Formula  Symmetry  Theory  Remark  Calculated band gap [eV]  experimental value
AgInSeS  No. 24  HSE06 hybrid DFT  -  1.23  -
alpha-NbO2  No. 88  DD-r²SCANH with spin-orbit coupling  -  1.42  band gap = 0.88 eV
Na3ErI6  No. 5  HSE06 hybrid DFT  4f levels left out  4.39  -
TaWCo6  No. 187  r2SCAN meta-GGA  -  0.00  -
Sb2Se3  R-3m  HSE06+D3  -  0.00  Sb2Se3 (phase not stated): band gap = 1.2 eV (direct, approximate)
α-ZnP2O6  -  HSE06 with spin-orbit coupling  -  7.09  -
Tl3TaS4  No. 217  DD-RSH-CAM with spin-orbit coupling  -  3.13  band gap = 2.7 eV (optical absorption edge)
NiSc7Br12  No. 148  r2SCAN meta-GGA  -  0.29  -
CaNb2O4  No. 57  DD-r²SCANH with spin-orbit coupling  -  2.20  -
BaV3O8  No. 11  r²SCAN+U  -  1.73  -
Mn5O8  No. 12  r²SCAN+rVV10  -  0.74  -
rhombohedral CuScO2  -  an optimally tuned hybrid with spin-orbit coupling  -  4.06  optical gap = 3.88 eV (3-layer polytype, powder, UV-vis absorption spectra)